{"formula": "PdGeSe₄", "case": "2D sheet", "xc": "HSE12", "electron affinity [eV]": 5.00}
{"formula": "monoclinic intermetallic LaPdCuSn₂", "sg": "P2₁/m", "case": "(0 1 0) surface plane, t_film = 13.4 Å", "xc": "PBEsol", "specific surface energy [J/m2]": 1.11}
{"formula": "tetragonal calcium ruthenium oxide CaRuO₄", "sg": "I4₁/amd", "case": "neutral hydrogen interstitial, 48-atom supercell", "xc": "HSE06", "largest atomic shift in the host crystal [Å]": 0.475}
{"formula": "Mg2ScPd3", "sg": "P4/mmm", "case": "neutral Mg vacancy, 48-atom cell, from the pure elements", "xc": "r2SCAN+D3(BJ)", "E_f [eV]": 2.33}
{"formula": "MoCrPt14", "sg": "P4/mmm", "case": "neutral B interstitial, 32-atom cell, from the pure elements", "xc": "PET-OMat-S (machine-learned potential)", "E_f [eV]": 0.17}
{"formula": "trigonal intermetallic RhCo₃Ni₂", "sg": "P3m1", "case": "(112̄0) surface plane, t_film = 6.3 Å", "xc": "PBEsol", "work function φ [eV]": 4.57}
{"formula": "InGaNSb", "sg": "Pmn21", "xc": "PBEsol", "minimum optical phonon frequency ω_min at the Γ point (imaginary modes negative) [cm⁻¹]": 42.47}
{"formula": "tetragonal Cs₂TcBr₄I₂", "sg": "I4/mmm", "case": "(1 0 0) surface plane, t_film = 7.8 Å", "xc": "rev-vdW-DF2", "remark": "doubtful: it includes the strain energy of another functional's geometry", "specific surface energy [J/m2]": 0.21}
{"formula": "orthorhombic calcium tin oxide Ca₂SnO₄", "sg": "Pbam", "xc": "HSE06", "volume [A^3/atom]": 13.1, "lab value": "volume = 13.02 Å³/atom (diffraction)"}
{"formula": "LaY3Hf2Zr2O14", "sg": "C2/m", "xc": "PBEsol", "formation enthalpy [eV/atom]": -3.64}
{"formula": "monoclinic Hg₃S₂Se", "sg": "Cc", "case": "(0 1 0) surface plane, t_film = 12.7 Å", "xc": "HISS", "E_vac − E_VBM [eV]": 6.25}
{"formula": "beta-Si₃N₄", "xc": "WC", "calculated widest band gap in the vicinity of the Fermi level [eV]": 4.101, "calculated energy gap between occupied and unoccupied states [eV]": 4.101, "lab value": "Si3N4 (amorphous): band gap = 5.0 eV (298 K)"}
{"formula": "orthorhombic intermetallic RuCoAl₂", "sg": "Cmmm", "xc": "r2SCAN", "lattice parameter a [Å]": 4.124, "b [Å]": 4.125, "lattice constant c [Å]": 5.806, "ρ_calc [g/cm³]": 7.194, "mean NN distance [Å]": 2.510, "average distance between Co and its 8 nearest neighbours [Å]": 2.498}
{"formula": "hexagonal Nb₄InB₂P", "sg": "P6̄m2", "case": "(112̄0) surface plane, t_film = 8.2 Å", "xc": "SG4", "average DOS within approximately ±0.2 eV of the Fermi level [states/eV per atom]": 0.504}
{"formula": "monoclinic intermetallic Mg₃Zn₈Ga", "sg": "Cm", "xc": "HLE17", "average DOS within approximately ±0.4 eV of the Fermi level [states/eV per atom]": 0.290}
{"formula": "tetragonal intermetallic FeIr₂Rh", "sg": "I4/mmm", "case": "(1 0 0) surface plane, t_film = 3.8 Å", "xc": "r2SCAN", "specific surface energy [J/m2]": 2.85}
{"formula": "Na2TaVSe4", "sg": "P-6m2", "case": "(11-20) surface, 8.6 Å film", "xc": "HISS", "E_vac − E_VBM [eV]": 4.62}
{"formula": "MgRhPdGa", "sg": "F-43m", "case": "neutral Pd vacancy, 32-atom cell, from the pure elements", "xc": "r2SCAN", "E_f [eV]": 1.35}
{"formula": "KCrS2", "sg": "P-3m1", "xc": "SCAN+rVV10", "remark": "doubtful: it includes the strain energy of another functional's geometry", "formation enthalpy [eV/atom]": -1.30}
{"formula": "tetragonal intermetallic BaAg₂Al₂", "sg": "P4/nmm", "case": "(1 0 0) surface plane, t_film = 4.6 Å", "xc": "r2SCAN", "calculated Eg [eV]": 0.00}
{"formula": "tetragonal intermetallic V₂Al", "sg": "I4/mmm", "case": "neutral antisite vanadium on the aluminum sublattice, in the aluminum-rich limit, using a cell of 27 atoms", "xc": "PBEsol", "E_f [eV]": 1.00}
{"formula": "orthorhombic intermetallic NbVW", "sg": "Imma", "xc": "optB88-vdW", "average DOS within approximately ±0.4 eV of the Fermi level [states/eV per atom]": 0.613}
{"formula": "Sc2IrAl", "sg": "P4/mmm", "case": "(110) surface, 11.6 Å film", "xc": "r2SCAN", "calculated Eg [eV]": 0.00}
{"formula": "rhombohedral copper oxide CuO₂", "sg": "R3̄m", "case": "2D sheet, 4-layer slab", "xc": "r2SCAN+D4", "average DOS within approximately ±0.2 eV of the Fermi level [states/eV per atom]": 1.047}